compound & space group & case & theory & remark & result & experiment \\
\hline
rhombohedral BeCdZn2Te4 & R3m, #160 & - & MS-PBEl & doubtful: the cell isn't fully relaxed & volume 29 Å³/atom & - \\
tetragonal CuAuZnGeS4 & I-4, #82 & - & HSE06 & - & hole mass (harmonic mean over directions) 0.421 m_e & - \\
tetragonal MgTl2Se4 & P-42m, #111 & on the lattice of MgIn2Se4 & MS2 & - & computed band gap 0.7 eV & - \\
chalcopyrite CdSiP2 & - & - & PET-OMat-S (machine-learned potential) & - & volume 22 Å³/atom & - \\
tetragonal Fe2As & P4/nmm, #129 & - & r2SCAN+rVV10 & - & density of states within about 0.4 eV of the Fermi level 0.569 states/eV per atom; spin polarisation near the Fermi level -35.92 %; largest spin moment on one atom 2.959 μB & ordered moment 1.28 μB (Cu2Sb type, for Fe, site M(I)) \\
NbCoAg & P63/mmc & - & r2SCAN+SOC & - & net magnetic moment 0.4 μB/atom & - \\
2H-WSe2 & P63/mmc & - & LDA & without LO-TO splitting & highest zone-center phonon frequency 310 cm-1 & highest zone-centre phonon 310 cm⁻¹ (resonant Raman scattering) \\
tetragonal MgSnO2 & I4mm, #107 & - & B3LYP & - & computed band gap 3.4 eV & - \\
monoclinic VZnBr4 & C2/m, #12 & - & rVV10 & not the ground state; without LO-TO splitting & highest zone-center phonon frequency 234 cm-1 & - \\
orthorhombic Ba2Au2Sn & Immm, #71 & -3% biaxial strain in the (100) plane & r2SCAN & - & volume 30 Å³/atom & - \\
orthorhombic La3YBi4 & Cmmm, #65 & +6.75% shear strain between [100] and [001] & PET-OMat-S (machine-learned potential) & without LO-TO splitting & highest zone-center phonon frequency 152 cm-1 & - \\
In5GaAsPSb4 & Cm & - & BEEF-vdW & - & computed band gap 0.0 eV & - \\
trigonal CaRe2O8 & P-3m1, #164 & - & PET-OMat-S+D3(BJ) (machine-learned potential) & - & volume 16 Å³/atom & - \\
β-MoNi4 & - & - & optB88-vdW & - & volume 12 Å³/atom & volume 11.66 Å³/atom (diffraction) \\
In5PAs4 & I-4m2 & +2.4% biaxial strain in the (001) plane & r2SCAN & - & energy relative to the unstrained cell 7.732 meV/atom; mean in-plane stress, positive in tension 1.787 GPa & - \\
cubic Fr2KLaI6 & Fm-3m, #225 & - & HSE06+BSE & doubtful & binding energy of the lowest direct exciton 1.510 eV; energy of the lowest bright exciton 2.994 eV; refractive index at 589 nm with excitons 1.993 & - \\
monoclinic CoNi3Al2 & P2/m, #10 & - & PBEsol+DMFT & - & largest lasting moment of a d shell in the paramagnet 0.868 μB; largest instantaneous moment of a d shell 1.592 μB; mass enhancement of the quasiparticles 2.027 & - \\
tetragonal ordered CaS0.75Se0.25 & P4/mmm, #123 & at 0.5 GPa & PBEsol & without LO-TO splitting & highest zone-center phonon frequency 281 cm-1 & - \\
hexagonal NiSb & - & - & PET-OMat-S (machine-learned potential) & without LO-TO splitting & highest zone-center phonon frequency 256 cm-1 & - \\
tetragonal InAl2N3 & I-4m2, #119 & at 20 GPa & r2SCAN & - & lowest optical phonon at the zone centre (negative if imaginary) 156.5 cm⁻¹; mean lattice thermal conductivity at 300 K 122.7 W/(m K); lattice thermal conductivity across the c axis at 300 K 156.6 W/(m K); mean lattice thermal conductivity at 300 K with a single isotope of each element 123.8 W/(m K) & - \\
tetragonal ScPd2Ag & P4/mmm, #123 & - & rVV10 & - & formation energy -0.7 eV/atom & - \\
AlB2N2P & I-4m2 & +3% uniaxial strain along [001], other dimensions held & PBEsol & - & energy relative to the unstrained cell 10.13 meV/atom; uniaxial stress, positive in tension 11.64 GPa & - \\
monoclinic CsAgAsCl6 & C2, #5 & +0.5% uniaxial strain along [001] & PBEsol & doubtful: the average over energy may be far from the value at the Fermi level itself, and can even change the other way & density of states within about 0.2 eV of the Fermi level 0.575 states/eV per atom & - \\
trigonal ordered Cd0.5Hg0.5S0.5Se0.5 & P3m1, #156 & - & LDA & - & formation energy -0.4 eV/atom & - \\